Calculated properties

compound, symmetry, system, functional, remark, result, lab value
ordered InP0.5As0.5, "P3m1, no. 156", (0001) plane strained biaxially by +2%, LDA, -, cell volume per atom 26.8 Å³ per atom, -
HfSnO4, "Cmmm, no. 65", (001) plane strained biaxially by +1%, PBEsol, -, maximum first-shell bond length around tin 2.094 Å; relative change in the (001) interplanar spacing -0.627 %, -
Ta2O5, Pmm2, +3.6% biaxial strain in the (001) plane, PBEsol, -, maximum first-shell bond length around oxygen 2.090 Å; relative change in the (001) interplanar spacing -1.915 %, -
Sr2CdGaBi4, I-4m2, -, PET-OMAD-S (machine-learned potential), -, Hill shear modulus 14.74 GPa; E_Hill 38.85 GPa; C11 56.79 GPa; C12 39.94 GPa; C13 27.43 GPa; C33 36.11 GPa, -
ordered Hg0.5Cd0.5Te, "F-43m, no. 216", -, MACE-MPA-0 (machine-learned potential), -, energy relative to the P-4m2 ordering -1.199 meV atom⁻¹, -
Si6Ge5Sn, P3m1, -, MACE-MPA-0 (machine-learned potential), without LO-TO splitting, highest phonon wavenumber at q = 0 (without LO–TO splitting) 410 cm⁻¹, -
titanium nitride, "Fm-3m, no. 225", in the HfN lattice, PBE, -, C44 128.9 GPa; Poisson's ratio (Hill) 0.154; polycrystalline longitudinal sound velocity 7.282 km/s; polycrystalline shear wave velocity 4.657 km/s; Debye temperature from elastic constants 671.9 K, "unstrained TiN (cubic, Fm-3m): Poisson's ratio = 0.19; unstrained TiN (rock-salt (B1), Fm-3m): Debye temperature = 636 K"
NiAs-type CrSb, P63/mmc, -, r2SCAN+rVV10, doubtful, Fermi velocity averaged over the Fermi surface 5.792 10⁵ m/s, -
Na2ZnHfO4, "C2/m, no. 12", "+2.4% shear, axes [010] and [100]", SevenNet-l3i5+D3(BJ) (machine-learned potential), -, energy difference ΔE with respect to the unstrained lattice 0.994 meV atom⁻¹; stress in shear 1.151 GPa, -
Ga5YN6, "Cm, no. 8", -, PET-OMat-S (machine-learned potential), -, E_form -0.61 eV per atom, -
ordered Hf0.75Zr0.25O2, "I-42m, no. 121", (100) plane strained biaxially by +2.4%, PBE, -, energy difference ΔE with respect to the unstrained lattice 11.48 meV atom⁻¹; average in-plane stress (σxx + σyy)/2 (tensile > 0) 6.438 GPa, -
FeCoNi, "I4mm, no. 107", (100) plane strained biaxially by +1%, r2SCAN, -, N(E) within ~0.2 eV of EF 0.766 states/eV per atom; Fermi velocity averaged over the Fermi surface 3.449 10⁵ m/s; near-EF spin polarization -66.73 %; maximum atom-resolved spin moment 2.908 Bohr magnetons, -
Ba2HgB2O6, "R-3m, no. 166", -, HSE06@PBE, -, calculated minimum direct band gap 3.373 eV, -
MgCd3Zn2O6, P3m1, -, PBE, -, unit-cell parameter a 3.445 Å; cell parameter along the c axis 34.12 Å; D_calc 5.572 g/cm3; ⟨dNN⟩ 2.062 Å, -
ordered Sn0.5Ge0.5, "R3m, no. 160", (0001) plane strained biaxially by +1.5%, PBEsol, -, unit-cell parameter a 4.381 Å; cell parameter along the c axis 42.30 Å; D_calc 5.422 g/cm3; ⟨dNN⟩ 2.640 Å; minimum distance from Sn to its nearest neighbors 2.636 Å; maximum first-shell bond length around tin 2.769 Å, -
Hg3S2Se, "P3m1, no. 156", -, PET-OMat-S (machine-learned potential), -, Hill shear modulus 16.49 GPa; E_Hill 44.16 GPa; C11 73.56 GPa; C12 33.64 GPa; C13 29.28 GPa; C33 79.58 GPa, -
InGa2SbBi2, P3m1, +1.5% biaxial strain in the (0001) plane, r2SCAN+D3(BJ), -, cell volume per atom 33.4 Å³ per atom, -
Pt3Ni3GeSi5, "Pm, no. 6", -, vdW-DF-cx, doubtful, N(E) within ~0.4 eV of EF 0.264 states/eV per atom, -
YSc2N3, "Cmcm, no. 63", -, r2SCAN, -, polycrystalline shear wave velocity 5.481 km/s; Debye temperature from elastic constants 775.0 K, -
Nb2S5, "Pmmn, no. 59", -, r2SCAN, -, electron effective mass m* 0.78 mₑ, -
AlBN2, R3m, -0.5% biaxial strain in the (0001) plane, LDA, -, cell volume per atom 8.0 Å³ per atom, -
TiPb3O6, "P4/mmm, no. 123", -, rSCAN, -, calculated minimum direct band gap 1.134 eV, -
trigonal selenium, -, -, revPBE+D3(BJ), -, calculated minimum direct band gap 0.373 eV, smallest direct gap = 1.95 eV (at an unstated temperature)
Sn3Zn2CdS3Se3, "P31m, no. 157", -, r2SCAN, doubtful, harmonic mean of the directional hole effective masses 0.437 mₑ, -